Simulation summary

SrMnTeO6 [P312], neutral Sr interstitial, 27-atom cell / PBEsol (remark: doubtful) / computed largest energy gap near the Fermi level: 1.215 eV
hexagonal perovskite Ba$_5$Ta$_4$O$_{15}$, Na at the Ba position (Na$_{\mathrm{Ba}}$) (site 1 of 3), 1 of 5 replaced / HISS (remark: doubtful: the k-mesh, or the interpolation on it, may be too coarse) / computed largest energy gap near the Fermi level: 4.740 eV [lab value: undoped Ba5Ta4O15 (P-3m1): band gap = 4.5 eV (powder, diffuse reflectance)]
monoclinic palladous sulfate [C2/c, No. 15], As at the O position (As$_{\mathrm{O}}$) (site 2 of 2), 1 of 32 replaced / HSE06 / computed largest energy gap near the Fermi level: 2.010 eV / computed E$_{LUMO}$ − E$_{HOMO}$: 2.010 eV / total spin magnetic moment of the cell: 1 μ_B / max. atomic spin moment m$_s$: 0.402 μ_B
monoclinic AgAuS (silver gold sulfide) [P2$_1$/m, No. 11] / DD-RSH-CAM / computed largest energy gap near the Fermi level: 1.327 eV / computed E$_{LUMO}$ − E$_{HOMO}$: 1.327 eV
trigonal HgZn$_5$Se$_2$Te$_4$ [P3, No. 143], Bi at the Se position (Bi$_{\mathrm{Se}}$) (next to 4 Zn), Bi doping level: 25% / HSE06 / computed largest energy gap near the Fermi level: 1.106 eV / computed E$_{LUMO}$ − E$_{HOMO}$: 0.000 eV
tetragonal In$_2$GaAl$_2$N$_5$ (indium gallium aluminum nitride) [I$\bar{4}$m2, No. 119], neutral antisite Al on the Ga sublattice (Al$_{\mathrm{Ga}}$), 50-site supercell / HSE06 / computed largest energy gap near the Fermi level: 2.085 eV / computed E$_{LUMO}$ − E$_{HOMO}$: 2.085 eV
tetragonal PbCdZn$_6$Se$_8$ (lead cadmium zinc selenide) [P$\bar{4}$2m, No. 111], neutral Se monovacancy (V$_{\mathrm{Se}}$) (4-fold site), 32-site supercell / HSE06 / computed largest energy gap near the Fermi level: 1.099 eV / computed E$_{LUMO}$ − E$_{HOMO}$: 1.099 eV
In6AlP7 [R3m], Ga substituting for In (site 2 of 6), 1 in 18 / r2SCAN+rVV10 / computed largest energy gap near the Fermi level: 1.255 eV / computed E$_{LUMO}$ − E$_{HOMO}$: 1.255 eV